DFT results

| Compound | Space group | Case | Method | Remark | Magnetic moment per atom [μ_B/atom] | observed |
|---|---|---|---|---|---|---|
| Cs<sub>2</sub>LiMnI<sub>6</sub> | P-3m1 | - | optB86b-vdW | - | 0.4 | - |
| DyPtPb | F-43m | - | PBEsol+U | not the ground state; doubtful: the cells may be in different spin or electronic states, so their differences needn't come from the stated change | 1.6 | - |
| MnAg5 | Cmmm | - | LAK | - | 0.7 | - |
| Fe<sub>3</sub>Mn<sub>2</sub>Ni<sub>5</sub> | P3m1 | - | PBEsol | doubtful | 0.6 | - |
| ZnPt<sub>4</sub>Ni<sub>2</sub>Pd<sub>2</sub> | Imm2 | - | TM | - | 0.3 | - |
| PuSbTe | P4/nmm | - | r2SCAN | - | 1.6 | - |
| NiTa<sub>2</sub>F<sub>12</sub> | P-1 | - | PBEsol+SOC | - | 0.1 | - |
| KMnF<sub>2</sub>Cl<sub>2</sub> | P4/mmm | - | HSE06 | - | 0.7 | - |
| MoAu<sub>3</sub> | I4/mmm | - | AM05 | - | 0.2 | - |
| ScInGaCrO6 | R3 | - | HSE06 | - | 0.3 | - |
| MoPO5 | C2/c | - | PBEsol | - | 0.1 | - |
| CrSeBr | C2/m | spins 120° spiral | HSE06 | - | 0.0 | - |
| Pd<sub>6</sub>NiAg | P4/mmm | +0.5% uniaxial strain along [001] | vdW-DF2 | doubtful | 0.2 | - |
| CuCrTe<sub>2</sub> | R-3m | at 8 GPa | HSE06 | doubtful: it relaxed to a cell whose proportions differ from the given one's by over 8% | 0.8 | - |
| BaNiTe2O8 | R-3 | spins up-up-down | LDA+U | - | 0.1 | - |
| hexagonal FeGe | P6/mmm | +2.4% uniaxial strain along [11-20] | LDA | - | 0.6 | unstrained FeGe (cubic B20, P213): saturation moment per atom = 0.5 μB |
| tetragonal Sr<sub>3</sub>Ru<sub>2</sub>O<sub>7</sub> | - | +3.6% shear strain between [110] and [001] | r2SCAN | - | 0.3 | - |
| Hf<sub>2</sub>TiO<sub>5</sub> | Cmc2<sub>1</sub> | - | r2SCAN | - | 0.2 | - |
| Mn<sub>3</sub>Cu | Pmmn | -2.25% uniaxial strain along [001] | r2SCAN | doubtful | 0.8 | - |
| La<sub>2</sub>CoCrO<sub>6</sub> | R-3 | - | PBEsol+U+SOC | - | 0.3 | - |
| TiMnPt<sub>2</sub> | P4/mmm | on the lattice of ZrMnPt2 | PBEsol | doubtful | 0.7 | - |
| VSn<sub>3</sub>S<sub>2</sub>Se<sub>6</sub> | P2/m | - | rev-vdW-DF2+SOC | - | 0.1 | - |
| RhSeSO<sub>8</sub> | Cm | - | HSE06+D3(BJ) | - | 0.1 | - |
| MnGe<sub>2</sub>SSe<sub>2</sub> | Imm2 | - | HSE06 | - | 0.8 | - |
| ZrVI<sub>6</sub> | P-31m | - | r2SCAN+rVV10 | - | 0.4 | - |
| Co<sub>2</sub>Pt<sub>2</sub>PdNi | P4mm | +1.5% biaxial strain in the (001) plane | mBEEF | - | 1.0 | - |
| FeCo<sub>2</sub>Pt<sub>4</sub>Ni | P2/m | -0.5% biaxial strain in the (100) plane | PBEsol | - | 1.1 | - |
| Mn | Im-3m | at 10 GPa | PBEsol | doubtful | 0.5 | - |
| MnFeGe | Pmmn | - | HSE06 | - | 2.0 | - |
| Ba<sub>2</sub>UMnS<sub>6</sub> | Fm-3m | - | HSE06 | - | 0.5 | - |
| Ce<sub>2</sub>Se<sub>2</sub>BrCl | P-4m2 | +1% uniaxial strain along [001] | OFR2 | - | 0.3 | - |
| Zr<sub>3</sub>Cr<sub>2</sub>C<sub>2</sub>N<sub>3</sub> | I4mm | - | PBEsol | - | 0.5 | - |